Calculated properties

[BEEF-vdW] NbNiSi (space group Imm2): D(E) averaged from about 0.2 eV below to about 0.2 eV above EF = 0.512 states/eV per atom, total energy with respect to the Pnma structure = 81.98 meV atom⁻¹
[evGW0@r2SCAN] HgI (space group I4/mmm, #139), -1% biaxial strain in the (001) plane: theoretical energy gap = 3.0 eV [experimental value: HgI (I4/mmm): band gap = 2.37 eV (at 300 K, by optical absorption, on a single crystal)]
[PET-OMat-S (machine-learned potential)] Y₂Ni₄AlSi₃ (space group P4̄m2, #115): volume = 15 Å³/atom
[PET-OMat-S (machine-learned potential)] Ag4CuIn3 (space group P3m1): elastic constant C44 = 24.50 GPa, Poisson's ratio νH in the Hill approximation = 0.390